Task: estimate the PBEsol result for FeCoPt2 [Pmmm].
Answer: magnetic moment per atom 1.37 μ_B/atom

Q: What does LDA give for molybdenum diselenide (MoSe$_{2}$) [C2/m, No. 12]?
A: The V/N is 19.6 Å3/atom.

In experiments on unstrained CuMnO2 (C2/m), the volume is 11.38 Å³/atom (diffraction).
Q: What does SevenNet-0 (machine-learned potential) give for CuMnO$_{2}$ [P-1, No. 2] (+2% uniaxial strain parallel to [100])?
A: The V/N is 12.3 Å3/atom.

Q: What does r2SCAN give for VMoPt$_{14}$ [Imm2, No. 44]?
A: The DOS near E$_{F}$ (about ±0.4 eV) is 1.220 states/eV per atom.

Task: estimate the TPSSh result for Rb$_{4}$AgI$_{5}$ [Immm, No. 71] (at the lattice parameters of Rb$_{4}$KI$_{5}$).
Answer: calculated bandgap 3.10 eV

Task: estimate the rVV10 result for C7H3ClN2O2 [P-1] (+1.5% biaxial strain in the (001) plane) (remark: doubtful).
Answer: directionally averaged hole effective mass (harmonic mean) 3.831 mₑ

Q: What does HSEsol give for MnFe$_{2}$SiGe [P2/m, No. 10]?
A: The DOS near E$_{F}$ (about ±0.4 eV) is 0.356 states/eV per atom, the spin polarisation in the vicinity of the Fermi level is -27.58 % and the maximum local spin moment is 3.912 Bohr magnetons.

Task: estimate the SevenNet-l3i5 (machine-learned potential) result for Cd$_{7}$MgS$_{7}$Se [R3m, No. 160].
Answer: frequency of the lowest Γ-point optical mode (negative values denote imaginary frequencies) 19.78 1/cm

Q: What does HSE06 give for W$_{3}$Si$_{2}$ [P4/mbm, No. 127] (at the lattice parameters of Nb$_{3}$Si$_{2}$)?
A: The DOS near E$_{F}$ (about ±0.2 eV) is 0.484 states/eV per atom, the shear modulus (VRH average) is 58.21 GPa, the VRH-averaged elastic modulus E is 156.9 GPa, the c$_{11}$ is 237.6 GPa, the c$_{12}$ is 155.2 GPa and the c$_{13}$ is 142.9 GPa.

Q: What does PET-OMat-S (machine-learned potential) give for Hf$_{2}$FeIr$_{2}$NiAl$_{2}$ [P-4m2, No. 115]?
A: The c$_{44}$ is 84.37 GPa, the polycrystalline Poisson's ratio ν (Hill average) is 0.338, the longitudinal sound velocity v$_{l}$ (polycrystalline) is 4.705 km s⁻¹, the speed of sound (shear waves, polycrystal) is 2.328 km s⁻¹ and the elastic-constant Debye temperature T$_{D}$ is 316.1 K.

Task: estimate the r2SCAN result for In$_{3}$Ga$_{3}$P$_{2}$As$_{4}$ [P3m1, No. 156] (under biaxial strain of +2.4% in the (11-20) plane).
Answer: out-of-plane strain ε$_{⊥}$ for the (11-20) orientation -1.302 %

Q: What does PBEsol give for Si$_{7}$GeSn$_{6}$ [Imm2, No. 44] (under 4 GPa)?
A: The V/N is 24.6 Å3/atom.